Simulation summary

BeAu2F4 (space group I-42m, No. 121) | GGA-PBEsol | reflectance (589 nm) 13.28 % | refractive index at 589 nm 2.082 | extinction coefficient k at 589 nm 0.324 | refractive index at 193 nm 1.567 | extinction coefficient k at 193 nm 0.684
MgTiCl6 (space group R-3, No. 148) | vdW-DF3-opt1 | enthalpy of formation -1.85 eV per atom
KRb3Li4Te4 (space group P-1, No. 2) | r²SCAN | electron effective mass m* 0.26 m0
Sr2ScNbO6 (space group Fm-3m, No. 225) | WC (remark: doubtful: it includes the strain energy of another functional's geometry) | enthalpy of formation -3.31 eV per atom
LiGe2P3 (space group Cc) | PET-MAD-S 1.6 (machine-learned potential) | bulk modulus B 56 GPa
Sc5HfAg4 (space group P4/mmm, No. 123) | r²SCAN+rVV10 | enthalpy of formation -0.21 eV per atom
Mn2FeAs (space group F-43m) | LDA | volume 10.9 Å³/atom
AgCu2ZrSe4 (space group I-42m, No. 121) | SevenNet-l3i5 (machine-learned potential) | bulk modulus B 52 GPa
W2MnPtNi2 (space group P4mm, No. 99) | PET-OMat-S (machine-learned potential) (remark: not the ground state) | enthalpy of formation -0.02 eV per atom
Ti2FeIr2CuGa2 (space group P-4m2, No. 115), -1.5% biaxial strain in the (001) plane, other dimensions held | r²SCAN | net magnetic moment μ 0.17 Bohr magnetons per atom
scheelite-type NaO4I (space group I4_1/a, No. 88), -0.5% biaxial strain in the (001) plane | HSE06@PBE | calculated direct band gap 3.968 eV
Hf4SnC2As (space group P-6m2, No. 187) | GGA-PBEsol | reflectance (589 nm) 50.17 % | refractive index at 589 nm 3.231 | extinction coefficient k at 589 nm 2.834 | refractive index at 193 nm 1.729 | extinction coefficient k at 193 nm 2.149
Ba2BiI (space group P4/mmm, No. 123) | PET-OMat-S (machine-learned potential) | bulk modulus B 23 GPa
LiFe3C (space group Pm-3m, No. 221) | GGA-PBEsol | net magnetic moment μ 1.00 Bohr magnetons per atom
PbSrInSbO6 (space group F-43m, No. 216), on the lattice of PbSrBiSbO6 | r²SCAN (remark: doubtful) | hole effective mass (harmonic mean over directions) 1.375 m0
Mn3P (space group I-4), +1.6% uniaxial strain along [001] | GGA-PBEsol | calculated E_gap 0.00 eV; vs measured: unstrained Mn3P (I-4): band gap = 0 eV (a metal, no gap)
CaB2Se4 (space group Cccm), on the lattice of CaB2S4 | r²SCAN | Debye temperature from elastic wave velocities 381.3 K
WPd (space group P4/nmm) | r²SCAN | volume 15.4 Å³/atom
UOsB4 (space group Cmmm, No. 65) | r²SCAN | volume 10.1 Å³/atom
Li2Al2SeS3 (space group P1), P1 order with 58% unlike pairs | BLYP (remark: doubtful: it includes the strain energy of another functional's geometry) | total energy with respect to the C2-ordered phase 75.74 meV/atom
Na2NbVS4 (space group P-6m2, No. 187) | RPA@r²SCAN (remark: doubtful: it includes the strain energy of another functional's geometry) | enthalpy of formation -1.39 eV per atom
Sc2InAl2N5 (space group P-1) | GGA-PBEsol | hole effective mass (harmonic mean over directions) 0.505 m0
La6SiPb2 (space group Amm2, No. 38) | HSE06 | volume 32.5 Å³/atom
BeZn3Cd6S2Te8 (space group P1, No. 1) | HSE06 | density ρ 5.501 g/cm^3 | average nearest-neighbor distance 2.548 Å | a 7.591 Å | b lattice parameter 7.590 Å | c 11.55 Å | d_avg (Be site to first-shell neighbours) 2.097 Å